Task: estimate the r2SCAN meta-GGA result for PaAu2Sn (No. 194).
Answer: largest atomic moment 0.89 μB, magnetisation 0.00 T, size of the spin polarisation at Fermi level 0.00 % and lead of parallel spins over the best other order -39 meV per magnetic atom

Q: What does r2SCAN meta-GGA give for Co6Ni9Ga (No. 166)?
A: The largest atomic moment is 1.90 μB, the magnetisation is 1.13 T, the size of the spin polarisation at Fermi level is 71 % and the lead of parallel spins over the best other order is 83 meV per magnetic atom.

Q: What does HSE06 hybrid DFT give for Mn3TaO8 (No. 65)?
A: The largest atomic moment is 3.26 μB, the magnetisation is 0.00 T and the lead of parallel spins over the best other order is -7 meV per magnetic atom.

Q: What does r2SCAN+rVV10 give for LiZnTiWO6 (No. 146)?
A: The largest atomic moment is 0.30 μB, the magnetisation is 0.11 T and the lead of parallel spins over the best other order is 4 meV per magnetic atom.

Q: What does r2SCAN meta-GGA give for vanadium dihydride (No. 139)?
A: The largest atomic moment is 1.32 μB, the magnetisation is 0.00 T, the size of the spin polarisation at Fermi level is 0.00 % and the lead of parallel spins over the best other order is -143 meV per magnetic atom.

Q: What does r2SCAN+rVV10 give for tolbachite (copper(II) chloride)?
A: The largest atomic moment is 0.57 μB, the magnetisation is 0.00 T and the lead of parallel spins over the best other order is -11 meV per magnetic atom.
In experiments on it, the ordered moment is 0.5 μB (for Cu, at 2 K, by neutron diffraction, on a powder).

Q: What does r2SCAN meta-GGA give for Be2Mn2Al3Rh5Se16 (No. 10)?
A: The largest atomic moment is 4.17 μB and the lead of parallel spins over the best other order is -19 meV per magnetic atom.

Task: estimate the r2SCAN+U result for Zn3MoO4 (P-4m2).
Answer: largest atomic moment 2.03 μB, magnetisation 0.00 T and lead of parallel spins over the best other order -423 meV per magnetic atom

Q: What does r2SCAN meta-GGA give for wolframite-type manganese molybdate?
A: The largest atomic moment is 3.96 μB, the magnetisation is 0.00 T and the lead of parallel spins over the best other order is -35 meV per magnetic atom.

Q: What does r2SCAN+U give for FePt2SbO8 (No. 3)?
A: The largest atomic moment is 3.96 μB, the magnetisation is 0.00 T and the lead of parallel spins over the best other order is -13 meV per magnetic atom.

Task: estimate the r2SCAN meta-GGA result for ZrVGe (No. 139).
Answer: largest atomic moment 1.26 μB, magnetisation 0.00 T, size of the spin polarisation at Fermi level 0.00 % and lead of parallel spins over the best other order -48 meV per magnetic atom

Task: estimate the r2SCAN+U result for Fe2O3 (C2/m).
Answer: largest atomic moment 3.96 μB, magnetisation 0.53 T and lead of parallel spins over the best other order -271 meV per magnetic atom
In experiments on Fe2O3 (maghemite), the saturation magnetisation is 0.52 T. In experiments on Fe2O3 (α, corundum, R-3c), the ordered moment is 5 μB (for Fe, approximate, neutron diffraction).

Task: estimate the r2SCAN meta-GGA result for Co8Ni (No. 139).
Answer: largest atomic moment 1.97 μB, magnetisation 1.87 T, size of the spin polarisation at Fermi level 63 % and lead of parallel spins over the best other order 201 meV per magnetic atom

Q: What does r2SCAN+U give for Fe3Ge2O8 (No. 12)?
A: The largest atomic moment is 3.99 μB, the magnetisation is 0.00 T and the lead of parallel spins over the best other order is -68 meV per magnetic atom.

Q: What does r2SCAN meta-GGA give for Mg2Ti9Co2I5 (P-4m2) (remark: the magnetic order is undecided)?
A: The largest atomic moment is 1.37 μB, the magnetisation is 0.04 T and the size of the spin polarisation at Fermi level is 15 %.

Task: estimate the r2SCAN meta-GGA result for Fe2CoNi (No. 225).
Answer: largest atomic moment 3.12 μB, magnetisation 2.23 T, size of the spin polarisation at Fermi level 79 % and lead of parallel spins over the best other order 166 meV per magnetic atom

Task: estimate the DFT (PBEsol) result for MoBO3 (No. 167).
Answer: largest atomic moment 1.59 μB, magnetisation 0.00 T and lead of parallel spins over the best other order -80 meV per magnetic atom

Q: What does r2SCANh give for double perovskite Tl2NiMnO6?
A: The largest atomic moment is 2.69 μB, the magnetisation is 0.54 T and the lead of parallel spins over the best other order is 3 meV per magnetic atom.

Q: What does r2SCAN meta-GGA give for Li4NiN2 (Pmm2) (remark: the magnetic order is undecided)?
A: The largest atomic moment is 0.42 μB, the magnetisation is 0.10 T, the size of the spin polarisation at Fermi level is 31 % and the lead of parallel spins over the best other order is 3 meV per magnetic atom.

Task: estimate the r2SCAN meta-GGA result for Li2Ca6Sc4O11 (No. 160) (remark: the magnetic order is undecided).
Answer: largest atomic moment 0.29 μB, magnetisation 0.00 T, size of the spin polarisation at Fermi level 0.00 % and lead of parallel spins over the best other order -2 meV per magnetic atom

Q: What does r2SCAN meta-GGA give for Ti3P2Se (No. 194) (remark: the magnetic order is undecided)?
A: The largest atomic moment is 0.46 μB, the magnetisation is 0.13 T, the size of the spin polarisation at Fermi level is 2 % and the lead of parallel spins over the best other order is 2 meV per magnetic atom.

Q: What does r2SCAN meta-GGA give for KU2S6 (No. 155) (remark: the magnetic order is undecided)?
A: The largest atomic moment is 1.19 μB, the magnetisation is 0.04 T and the lead of parallel spins over the best other order is 1 meV per magnetic atom.

Task: estimate the r2SCAN meta-GGA result for Mn2CoB (No. 62).
Answer: largest atomic moment 3.03 μB, magnetisation 0.35 T, size of the spin polarisation at Fermi level 20 % and lead of parallel spins over the best other order -14 meV per magnetic atom

Q: What does r2SCAN+U give for MnGe(BO3)2 (No. 148)?
A: The largest atomic moment is 4.33 μB, the magnetisation is 0.00 T and the lead of parallel spins over the best other order is -1 meV per magnetic atom.

Q: What does r2SCAN meta-GGA give for CrTiO2N (No. 2)?
A: The largest atomic moment is 2.32 μB, the magnetisation is 0.00 T and the lead of parallel spins over the best other order is -92.6 meV per magnetic atom.

Task: estimate the r2SCAN+U result for Tm2CrSbO7 (No. 74) (remark: 4f moments left out; the magnetic order is undecided).
Answer: largest atomic moment 2.47 μB, magnetisation 0.27 T and lead of parallel spins over the best other order 0.0 meV per magnetic atom

Q: What does r2SCAN+rVV10 give for V2I5Br (No. 59) (remark: the magnetic order is undecided)?
A: The largest atomic moment is 1.90 μB, the magnetisation is 0.17 T and the lead of parallel spins over the best other order is 1 meV per magnetic atom.

Q: What does r2SCAN meta-GGA give for Co3Ni7 (No. 12)?
A: The largest atomic moment is 2.05 μB, the magnetisation is 1.19 T, the size of the spin polarisation at Fermi level is 70 % and the lead of parallel spins over the best other order is 68 meV per magnetic atom.

Q: What does r2SCAN meta-GGA give for Sr2AlWO6 (No. 225)?
A: The largest atomic moment is 0.45 μB, the magnetisation is 0.10 T, the size of the spin polarisation at Fermi level is 100 % and the lead of parallel spins over the best other order is 30 meV per magnetic atom.

Task: estimate the r2SCAN meta-GGA result for ZnMn4FeN6 (C2/m).
Answer: largest atomic moment 3.30 μB, magnetisation 0.00 T, size of the spin polarisation at Fermi level 0.00 % and lead of parallel spins over the best other order -60 meV per magnetic atom

Q: What does r2SCAN meta-GGA give for Ni3Pt13 (Amm2)?
A: The largest atomic moment is 1.16 μB, the magnetisation is 0.34 T, the size of the spin polarisation at Fermi level is 41 % and the lead of parallel spins over the best other order is 7 meV per magnetic atom.

Task: estimate the r2SCAN+U result for Ni4VO4(PO4)F2 (No. 14) (remark: the magnetic order is undecided).
Answer: largest atomic moment 1.72 μB, magnetisation 0.00 T and lead of parallel spins over the best other order -6 meV per magnetic atom